DFT results

[DFT (r2SCAN)] orthorhombic Pd5Sn2 (Ibam), (112)-oriented surface: surface energy = 1.21 J/m2
[hybrid DFT (HSE06)] monoclinic Lu12Y11AgO24(O2)12 (Cm): computed band gap = 1.46 eV
[DFT (r2SCAN)] hexagonal YPd3Ga2 (P6/mmm), (11-21)-oriented surface: work function = 4.33 eV
[hybrid DFT (HSE06)] cubic Na6MgCl8 (Fm-3m): computed least direct gap = 6.74 eV
[hybrid DFT (HSE06)] trigonal Mg3SeS2 (P-3m1): computed band gap = 2.95 eV
[the study of a defect (r2SCAN, along one configuration coordinate)] Cu10Hg3Zn2Sn5S20 (C2), Ni on Cu's site: room-temperature width of the acceptor's emission band = 0.14 eV
[r2SCAN+rVV10] cubic In27P26N (F-43m): bulk modulus = 72 GPa
[DFT (r2SCAN)] triclinic PdPt8Sn7S8 (P1): bulk modulus = 126 GPa
[r2SCAN+rVV10] monoclinic Sc3SiSe2 (C2/c): shear modulus = 59 GPa, Young's modulus = 143 GPa
[DFT (r2SCAN)] B2 RhGa: volume = 13.6 Å³/atom; vs experiment: volume = 13.55 Å³/atom (diffraction)
[DFT (r2SCAN)] orthorhombic Cu3VTe2Se2 (Cmm2): net moment = 0.00 μB/atom
[a search for hops corrected in HSE06 (with a learned potential, which alone relaxed some or all structures)] takedaite (Ca3(BO3)2): migration barrier for interstitial Cu along the easiest path, by HSE06 = 0.597 eV
[DFT (r2SCAN)] LaZrPd6 (P4/mmm), (001) surface: surface energy = 1.38 J/m2
[DFT (r2SCAN)] Sc18Mo2TeO36 (P-3), (0001) surface: ionization energy = 6.94 eV
[DFT (r2SCAN)] tetragonal NaBeAs (P4/nmm): density = 3.45 g/cm³, energy above competing phases = 24 meV/atom, cohesive energy = 3.10 eV/atom; vs experiment: NaBeAs (Ni2In type, P63/mmc): density = 3.16 g/cm³ (directly measured density)
[r2SCAN+U] kagome-staircase Ni3V2O8 (remark: the magnetic order is undecided): largest atomic moment = 1.68 μB, magnetisation = 0.17 T, lead of parallel spins over the best other order = 0.0 meV per magnetic atom; vs experiment: ordered moment = 2.28 μB (single crystal, for Ni, 0.1 K, single-crystal neutron diffraction)